First-principles data

Ta2Mo2O11 [R-3m]
functional: r2SCAN
bulk modulus: 48 GPa

Ta2PtAl3 [P63/mmc]
functional: r2SCAN
energy of formation: -0.70 eV/atom

LuTa2B6 [R-3m]
functional: r2SCAN
shear modulus: 233 GPa
Young's modulus: 543 GPa

Ag₃Ga₂(AsO₄)₃ [Ia3̄d]
functional: r2SCAN
net moment: 0.00 μB/atom

Li₃NbO₄ [I4̄2m]
functional: r2SCAN
shear modulus: 34 GPa
Young's modulus: 87 GPa

pyroxene CaNiGe₂O₆, (110) surface plane
functional: r2SCAN+U
ionization energy: 7.13 eV

InTi4S8 [R-3m]
functional: r2SCAN
density: 3.36 g/cm³
energy above competing phases: 13 meV/atom
cohesive energy: 4.87 eV/atom
states at Fermi level: 0.32 per eV per atom

KBaHfNbO6 [F-43m], ion: H, by: interstitial, directions: 3
functional: a search for hops corrected in HSE06 (with a learned potential, which alone relaxed some or all structures)
migration barrier for interstitial H in all three directions, by HSE06: 0.59 eV

K₂Cu₂ThS₄ [C2/m]
functional: HSE06
computed least direct gap: 2.09 eV
computed band gap with spin-orbit coupling: 2.09 eV
density: 4.45 g/cm³
energy above competing phases: 2 meV/atom
experimental value: band gap = 2.17 eV (optical measurement), optical gap = 2.17 eV (at an unstated temperature, by optical spectroscopy)

RbGdO₂ [R3̄m]
functional: HSE06
computed least direct gap: 5.00 eV
computed band gap with spin-orbit coupling: 4.93 eV

NaPdIn2Pb2 [Cmcm]
functional: r2SCAN
net moment: 0.00 μB/atom

Hf2ZrSe6 [P-3m1]
functional: r2SCAN+D4
volume: 26.5 Å³/atom

Mn2C [P-31m]
functional: r2SCAN
bulk modulus: 162 GPa

RbSr₅Cr₈P₈ [Cm]
functional: r2SCAN+rVV10
volume: 22.2 Å³/atom

Li₂MgCl₄ [Cmmm], ion: Mg, by: vacancy, directions: 1
functional: r2SCAN+rVV10 (on a learned potential's structures, which DFT didn't relax again where its forces were small, with any size correction from that potential's own relaxations)
migration barrier for Mg by vacancies along the easiest path: 0.96 eV

SrGaSbO [P6₃mc]
functional: HSE06
computed band gap: 1.57 eV